Calculated properties

## TaWS3Se [P1], Bi_Ta center (next to 6 S), on 1 of 4 sublattice sites
rVV10 results
density of electronic states g(E) within roughly 0.4 eV on either side of the Fermi level: 0.420 states/eV per atom

## YbBr2 [Pnnm]
HSE06 results
cell parameter a: 6.602 Å
cell length b: 6.863 Å
lattice constant c: 4.318 Å
mass density: 5.650 g/cc
mean nearest-neighbour distance: 2.875 Å
separation of the closest pair of atoms: 2.875 Å
measured: a = 6.63, b = 6.93, c = 4.37 Å (diffraction, on the paper's own axes)

## Zr5TaSb2 [C2/c], Pb_Sb center, on 1 of 8 sublattice sites
BEEF-vdW results
density of electronic states g(E) within roughly 0.4 eV on either side of the Fermi level: 0.867 states/eV per atom

## α-CuI2O6, F_O center (site 3 of 6), on 1 of 24 sublattice sites
PBEsol+DMFT results
largest lasting magnetic moment of any d shell in the paramagnetic regime: 0.963 Bohr magnetons
maximum short-time (τ = 0) d-shell moment: 0.996 Bohr magnetons

## Ga6P2As3Sb [Pm], Pb_Ga center (next to 1 As and 3 P), on 1 of 12 sublattice sites
r²SCAN results
theoretical E_gap (HOMO-LUMO): 0.000 eV

## SmCo2Ge2 [I4/mmm]
GGA-PBEsol results
cell parameter a: 3.931 Å
lattice constant c: 10.27 Å
mass density: 8.652 g/cc
mean nearest-neighbour distance: 2.467 Å
separation of the closest pair of atoms: 2.311 Å
measured: a = 4.016, c = 10.133 Å (CeAl2Ga2 type)

## Hf4AuGeN2 [P-6m2], (11-20) surface, 8.0 Å slab
N12 results
workfunction: 3.23 eV

## ZrTaSe4 [P-3m1], S_Se center (next to 3 Ta), on 1 of 16 sublattice sites
r²SCAN+D3(BJ) results
cell parameter a: 3.627 Å
lattice constant c: 12.37 Å
mean dopant–neighbour distance over the 3 closest atoms: 2.484 Å
relative variation of the volume per atom: -0.623 %